DFT results

In experiments on unstrained Cu2ZnSnSe4 (I-42m), the volume is 22.93 Å³/atom (diffraction). We ran SG4 on kesterite copper zinc tin selenide (+1.5% biaxial strain in the (110) plane) and found that its volume per atom is 23 Å³/atom.
We ran MEAM (force field) on Mo1 Pt3 (space group Pmmn) and found that its bulk modulus K is 257 GPa.
When sodium hydroselenide (NaHSe) (space group Ama2) is calculated with r2SCAN+D3(BJ) (remark: doubtful: it relaxed to a cell whose proportions differ from the given one's by over 8%), the directional harmonic mean hole mass ⟨1/mh*⟩⁻¹ is 0.971 m0, the optical transition energy (median) is 7.239 eV and the E − E(P4/nmm) is -16.50 meV atom⁻¹.
When C6 Mo1 Si2 Ta2 W1 (space group Cm) (+2.4% biaxial strain in the (001) plane, other dimensions held) is calculated with r2SCAN+D3(BJ)-ATM, the calculated E_gap is 0.0 eV.